Task: estimate the PET-OMat-S (machine-learned potential) result for LiH₂OCl (space group Cmcm).
Answer: lowest optical phonon at the zone centre (negative if imaginary) 41.11 cm⁻¹

Task: estimate the SevenNet-l3i5 (machine-learned potential) result for Sr4ScNbO8 (space group C2/m) (remark: without LO-TO splitting).
Answer: highest zone-center phonon frequency 751 cm-1

Q: What does PBE+D3(BJ) give for ordered InSe₀.₅S₀.₅ (space group P-6m2)?
A: The calculated smallest direct gap is 0.509 eV.

Q: What does optB88-vdW give for Sn₂FeNaO₆ (space group C2/c) (remark: not the ground state)?
A: The calculated band gap is 0.48 eV.

Task: estimate the CHGNet 0.3.0 (machine-learned potential) result for indium manganite (space group R3m) (remark: not the ground state).
Answer: bulk modulus 137 GPa

Task: estimate the GGA-PBEsol result for LaCa₇ (space group P-6m2) (biaxial ε_∥ = -3%, (0001) plane).
Answer: density of states within about 0.2 eV of the Fermi level 1.441 states/eV per atom, energy relative to the unstrained cell 12.89 meV/atom and mean in-plane stress, positive in tension -1.673 GPa

Task: estimate the PET-OMat-S (machine-learned potential) result for PdPtNi6 (space group P4/mmm).
Answer: formation energy -0.03 eV/atom

Task: estimate the PBE+D3(BJ) result for Ga2NP (space group P-6m2).
Answer: volume 19.5 Å³/atom

Q: What does GGA-PBEsol give for germanium selenide (space group Fm-3m) (at the lattice parameters of SnSe)?
A: The mean distance to the nearest neighbour is 2.973 Å and the mean distance from the Ge site to its 6 nearest neighbours is 2.973 Å.

Task: estimate the WC result for Sn₂CuPt (space group P-3m1).
Answer: elastic constant C13 85.50 GPa, elastic constant C33 185.9 GPa, elastic constant C44 60.91 GPa, Poisson's ratio (Hill average) 0.358, longitudinal speed of sound in a polycrystal 3.883 km/s and transverse speed of sound in a polycrystal 1.826 km/s

Task: estimate the GGA-PBE result for Nb₃TaCN₃ (space group Pmm2) (-1% [001] uniaxial strain).
Answer: volume 11.0 Å³/atom

Q: What does MACE-MPA-0 (machine-learned potential) give for PbCdSeTe (space group R3m)?
A: The elastic constant C44 is 15.52 GPa, the Poisson's ratio (Hill average) is 0.326, the longitudinal speed of sound in a polycrystal is 2.784 km/s, the transverse speed of sound in a polycrystal is 1.416 km/s and the elastic Debye temperature is 153.1 K.

Q: What does MACE-MPA-0+D3(BJ) (machine-learned potential) give for Al2NP (space group P3m1) (remark: without LO-TO splitting)?
A: The highest zone-center phonon frequency is 722 cm-1.

As measured, TaN (P-6m2) has a volume of 10.78 Å³/atom (diffraction).
Task: estimate the GGA-PBE result for θ-TaN (space group P-6m2).
Answer: volume 10.8 Å³/atom

Q: What does PET-OMAD-S+D3(BJ) (machine-learned potential) give for Hf3GeO8 (space group R-3) (remark: doubtful)?
A: The bulk modulus is 252 GPa.

Task: estimate the HSE06@PBE result for ZnCd₂MgS₄ (space group P3m1) (-3.6% [11-20] uniaxial strain).
Answer: calculated band gap 2.51 eV

Experimentally, unstrained LaCl3 (P63/m) has a band gap of 7.0 eV.
Q: What does GGA-PBE give for hexagonal lanthanum chloride (biaxial ε_∥ = +3.6%, (0001) plane)?
A: The calculated smallest direct gap is 3.794 eV.

Q: What does GGA-PBE give for YAuO₂ (space group P3m1)?
A: The calculated band gap is 0.00 eV.

Task: estimate the GGA-PBE result for Fe₂ScGe₂ (space group Pbcm).
Answer: largest spin moment on one atom 1.980 μB

Task: estimate the PBE0@PBE result for ordered GaSe₀.₇₅S₀.₂₅ (space group P3m1).
Answer: calculated band gap 2.43 eV

Task: estimate the GGA-PBE result for Ta₂LiKO₆ (space group R3m).
Answer: volume 12.9 Å³/atom

Q: What does GGA-PBE give for ordered Sn₀.₂Si₀.₈C (space group R3m)?
A: The hole mass (harmonic mean over directions) is 0.610 m_e.

As measured, SnSe (α, Pnma) has a shear modulus of 16 GPa, a Young's modulus of 39 GPa and a Poisson's ratio of 0.22.
Task: estimate the PET-OMat-S (machine-learned potential) result for NaCl-type tin monoselenide.
Answer: shear modulus (Hill average) 22.52 GPa, Young's modulus (Hill average) 58.14 GPa, elastic constant C11 116.8 GPa, elastic constant C12 11.13 GPa, elastic constant C44 11.64 GPa and Poisson's ratio (Hill average) 0.291

Task: estimate the GGA-PBE result for Ga₃PAs₂ (space group I-4m2).
Answer: bulk modulus 68 GPa

Task: estimate the PET-OMat-S (machine-learned potential) result for NiCoFe₂ (space group P4mm) (uniaxially strained by +4.5% along [110], zero transverse strain).
Answer: energy relative to the unstrained cell 21.07 meV/atom and uniaxial stress, positive in tension 12.69 GPa

Q: What does GGA-PBEsol give for GaAl₂PAs₂ (space group Imm2)?
A: The formation energy is -0.42 eV/atom.

Q: What does PET-OMAD-S+D3(BJ) (machine-learned potential) give for lanthanum copper oxytelluride (space group P4/nmm) (remark: doubtful: it relaxed to a cell whose proportions differ from the given one's by over 8%; without LO-TO splitting)?
A: The highest zone-center phonon frequency is 363 cm-1.

Task: estimate the LDA result for Zr₃HfBa₄O₁₂ (space group Im-3m).
Answer: density 6.923 g/cm³, mean distance to the nearest neighbour 2.244 Å, lattice constant a 8.303 Å and mean distance from the Hf site to its 6 nearest neighbours 2.064 Å

Q: What does rVV10 give for TiZr₂HfSi₄ (space group Pm)?
A: The density of states within about 0.2 eV of the Fermi level is 0.281 states/eV per atom.

Q: What does MACE-MPA-0 (machine-learned potential) give for AuLiGa (space group F-43m) (on the lattice of AuZnGa)?
A: The shear modulus (Hill average) is 4.52 GPa, the Young's modulus (Hill average) is 13.16 GPa, the elastic constant C11 is 58.06 GPa, the elastic constant C12 is 43.35 GPa, the elastic constant C44 is 3.23 GPa and the Poisson's ratio (Hill average) is 0.455.

Q: What does r²SCAN give for HfTi3Si4 (space group P21/m)?
A: The formation energy is -0.80 eV/atom.

Task: estimate the GGA-PBEsol result for Zn₂Mg₂S₃Se (space group P1) (P1-type order, 50% pairs of dissimilar atoms).
Answer: volume 22.1 Å³/atom